We ran DD-r²SCANH on Rb2KAt3 [P-3m1, trigonal] and found that its calculated electronic band gap is 5.36 eV.
When RbCrF6 [R-3, rhombohedral] is calculated with GW (G0W0@r²SCAN), the calculated electronic band gap is 3.31 eV.
We ran HSE06 on In2Al2N3P [Cm, monoclinic] (+1.5% [001] uniaxial strain) and found that its calculated electronic band gap is 0.48 eV.
We ran HSE06 on Ca2Mg2SiGe [Pmc2_1, orthorhombic] and found that its calculated electronic band gap is 0.26 eV.
We ran B3PW91 on CaMnCr4Se8 [F-43m] and found that its calculated electronic band gap is 1.70 eV.
We ran AM05 on ZrRuAl [P-62m, hexagonal] and found that its calculated electronic band gap is 0.00 eV.
When HgIn4Bi4Se [R3m] is calculated with GAM, the calculated electronic band gap is 0.00 eV.
We ran TPSSh on post-perovskite CaSnO3 and found that its calculated electronic band gap is 3.67 eV. Measurements on CaSnO3 (orthorhombic perovskite) find a band gap of 4.4 eV.
When TlAlPAs [Cc, monoclinic] is calculated with HSE06, the calculated electronic band gap is 1.14 eV.
We ran r²SCAN+D3(BJ)+SOC on monoclinic SiAs [C2/m] (at 1.5 GPa) and found that its calculated electronic band gap is 0.95 eV. Experiment gives SiAs (C2/m) at ambient pressure a band gap of 1.45 eV (powder, diffuse reflectance).
We ran LAK on Pt2MgGa [P4/mmm, tetragonal] (keeping the Pt2AgGa lattice) and found that its calculated electronic band gap is 0.00 eV.
When SrCaPt2Ga [Imm2] (-0.5% biaxial strain in the (010) plane) is calculated with HSE06, the calculated electronic band gap is 0.00 eV.
We ran revPBE0 on Mg3BN3 [P4/mmm, tetragonal] and found that its calculated electronic band gap is 2.02 eV.
We ran MS2 on Sr2AuP [R3m, rhombohedral] (keeping the Ba2AuP lattice) and found that its calculated electronic band gap is 0.82 eV.
We ran PBEsol+SOC on MgScZn4 [Pmmm] and found that its calculated electronic band gap is 0.00 eV.
When SbTeSe [C2/m, monoclinic] is calculated with HSE06, the calculated electronic band gap is 0.52 eV.